Simulation summary

## HgGe$_{2}$Br$_{6}$ (P-3m1, no. 164)
rVV10 results
remark: without LO-TO splitting
highest zone-center phonon frequency: 201 cm⁻¹

## GaInAsSb (P3m1, no. 156)
GGA-PBEsol results
elastic constant C44: 21.71 GPa

## NiAs-type VP
PET-OMat-S (machine-learned potential) results
volume: 13.3 Å³ per atom
experimental value: volume 13.62 Å³/atom (diffraction)

## AgSbBr$_{4}$ (P2/m, no. 10), under 1 GPa pressure
LDA results
lattice constant a: 6.221 Å
lattice constant b: 3.985 Å
lattice constant c: 6.705 Å
density: 5.492 g/cm³
mean distance to the nearest neighbour: 2.734 Å
mean distance from the Ag site to its 6 nearest neighbours: 2.722 Å

## HfZr2SnS8 (C2/m), +1.5% biaxial strain in the (001) plane
GGA-PBE results
longest distance from Sn to its first shell of neighbours: 2.611 Å
strain normal to the (001) plane: -0.731 %

## zinc-blende TiC (F-43m)
r²SCAN results
calculated band gap: 0.69 eV

## MgZnO2 (C2/m), -1.2% uniaxial strain along [100]
rigid-ion Morse (force field) results
energy relative to the unstrained cell: 1.201 meV/atom
uniaxial stress, positive in tension: -3.395 GPa

## Cs2PbZnBr6 (Pmm2), at 1 GPa
r²SCAN results
volume: 35.4 Å³ per atom

## VZn$_{2}$Al (P4/mmm, no. 123), (100) biaxial strain, ε$_{∥}$ = -3%, ε$_{⊥}$ = 0
LDA results
calculated band gap: 0.00 eV

## Fe$_{2}$Co$_{3}$PtNi$_{2}$ (Pmmm, no. 47), -3% biaxial strain parallel to (001)
EAM (force field) results
energy relative to the unstrained cell: 9.734 meV/atom
mean in-plane stress, positive in tension: -5.147 GPa

## Li$_{6}$CuZn (P-6m2, no. 187)
LDA results
lowest optical phonon at the zone centre (negative if imaginary): 73.33 cm⁻¹

## GeSi2N4 (Imma), +0.8% biaxial strain in the (001) plane
PBE+D3 results
calculated smallest direct gap: 1.709 eV

## Hf$_{2}$Zr$_{3}$TiN$_{6}$ (Cm, no. 8)
GGA-PBEsol results
shortest distance from N to its first shell of neighbours: 2.184 Å
longest distance from N to its first shell of neighbours: 2.314 Å

## ordered GaTe$_{0.5}$Se$_{0.5}$ (P3m1, no. 156), uniaxial strain ∥ [11-20]: +1.6%, transverse dimensions constant
MACE-MPA-0+D3(BJ) (machine-learned potential) results
energy relative to the unstrained cell: 1.531 meV/atom
uniaxial stress, positive in tension: 1.127 GPa

## Zn3SeTe2 (P3m1)
PBE+D3 results
formation energy: -0.58 eV per atom

## ordered W$_{0.375}$Mo$_{0.625}$N (C2/m, no. 12), uniaxial strain ∥ [001]: +2%, transverse dimensions constant
PET-OMat-S (machine-learned potential) results
energy relative to the unstrained cell: 6.824 meV/atom
uniaxial stress, positive in tension: 10.31 GPa

## CoVO$_{4}$ (Cmmm, no. 65)
CHGNet 0.3.0 (machine-learned potential) results
volume: 10.0 Å³ per atom

## Ta$_{3}$TiVC$_{5}$ (I4mm, no. 107), +2.25% axial strain in the [001] direction
AM05 results
density of states within about 0.2 eV of the Fermi level: 0.417 states/eV per atom

## B2 MgLa (Pm-3m, no. 221), -2% biaxial strain parallel to (001)
GGA-PBE results
lowest optical phonon at the zone centre (negative if imaginary): 198.3 cm⁻¹

## Ti2TaRh6Pt3 (Pmm2)
PET-OMat-S (machine-learned potential) results
lowest optical phonon at the zone centre (negative if imaginary): 81.64 cm⁻¹

## Mg$_{2}$InVO$_{6}$ (Cc, no. 9)
r²SCAN results
lattice constant a: 11.05 Å
lattice constant b: 7.904 Å
lattice constant c: 5.813 Å
density: 4.344 g/cm³
mean distance to the nearest neighbour: 1.897 Å
β of the conventional cell: 110.8 °

## AuCl (P6$_{3}$/mmc, no. 194)
LDA results
calculated band gap: 0.00 eV

## GaIn3N4 (P3m1)
LDA results
remark: doubtful: the gap is so narrow that the bands may be crossed or inverted
calculated smallest direct gap: 0.066 eV

## ordered Hf$_{0.5}$Zr$_{0.5}$ (Cm, no. 8)
GGA-PBE results
density of states within about 0.2 eV of the Fermi level: 0.885 states/eV per atom